strontium orthosilicate (Pnma, orthorhombic) was studied in PBEsol ΔSCF, scaled to measurement, where its estimated energy of Ce³⁺'s lowest 4f-5d absorption equals 2.76 eV.

Within r2SCAN+U ΔSCF, scaled to measurement, Ga3LuSrS7 (P31c, trigonal) (site: Sr) is found to have an estimated energy of Ce³⁺'s lowest 4f-5d absorption of 3.34 eV.

AcNaSe2 (R-3m, rhombohedral) was studied in PBEsol ΔSCF, scaled to measurement, where its estimated energy of Ce³⁺'s lowest 4f-5d absorption equals 3.01 eV.

high-temperature yttrium borate (C2/c, monoclinic) was studied in PBEsol ΔSCF, scaled to measurement, where its estimated energy of Ce³⁺'s lowest 4f-5d absorption equals 3.66 eV.

KGdI4 (P-1) was studied in PBEsol ΔSCF, scaled to measurement, where its estimated energy of Ce³⁺'s lowest 4f-5d absorption equals 3.37 eV.

Within r2SCAN+U ΔSCF, scaled to measurement, AlLaBr6 (Pnna, orthorhombic) is found to have an estimated energy of Ce³⁺'s lowest 4f-5d absorption of 3.51 eV.

Within PBEsol ΔSCF, scaled to measurement, YLuCs2Si2S8 (P2_1, monoclinic) is found to have an estimated energy of Ce³⁺'s lowest 4f-5d absorption of 2.93 eV.

GdLiSi2N4 (I-4, tetragonal) was studied in r2SCAN+U ΔSCF, scaled to measurement, where its estimated energy of Ce³⁺'s lowest 4f-5d absorption equals 2.81 eV.

monocalcium aluminate (P2_1/m, monoclinic) was studied in r2SCAN+U ΔSCF, scaled to measurement, where its estimated energy of Ce³⁺'s lowest 4f-5d absorption equals 3.41 eV.

rhombohedral tricalcium silicate (R3m, rhombohedral) was studied in r2SCAN+U ΔSCF, scaled to measurement, where its estimated energy of Ce³⁺'s lowest 4f-5d absorption equals 3.01 eV.

Within PBEsol ΔSCF, scaled to measurement, Al3BaLiN4 (I4_1/a, tetragonal) is found to have an estimated energy of Ce³⁺'s lowest 4f-5d absorption of 2.44 eV.

Li2CaSiO4 (I-42m) was studied in PBEsol ΔSCF, scaled to measurement, where its estimated energy of Ce³⁺'s lowest 4f-5d absorption equals 3.40 eV.

CaGeN2 (R-3m) was studied in r2SCAN+U ΔSCF, scaled to measurement, where its estimated energy of Ce³⁺'s lowest 4f-5d absorption equals 1.71 eV.

Within PBEsol ΔSCF, scaled to measurement, ordered NaBa1.5Sr1.5CaB3N6 (R-3m, rhombohedral) is found to have an estimated energy of Ce³⁺'s lowest 4f-5d absorption of 2.75 eV.

Within r2SCAN+U ΔSCF, scaled to measurement, calcium silicon nitride (I-42d, tetragonal) is found to have an estimated energy of Ce³⁺'s lowest 4f-5d absorption of 2.65 eV.

Ca3Al2Si3O12 (Ia-3d) was studied in r2SCAN+U ΔSCF, scaled to measurement, where its estimated energy of Ce³⁺'s lowest 4f-5d absorption equals 2.72 eV.